Compound, Space group, Case, Functional, Remark, Computed band gap Eg [eV], expt.
ferroferric oxide, Fd-3m, "under biaxial strain of +1.6% in the (110) plane, other dimensions fixed", DFT (PBEsol), not the ground state, 0.0, -
NbCrLiO4, Imma, -, DFT-LDA, -, 0.0, -
gamma-gallium selenide, R3m, -, DFT (PBE), -, 0.8, band gap = 2.1 eV (Photoluminescence)
KAg2PS4, I-42m, on the lattice of KAg2SbS4, PBE0, -, 2.7, "unstrained KAg2PS4 (I-42m): optical gap = 2.92 eV (at an unstated temperature, from a Tauc plot)"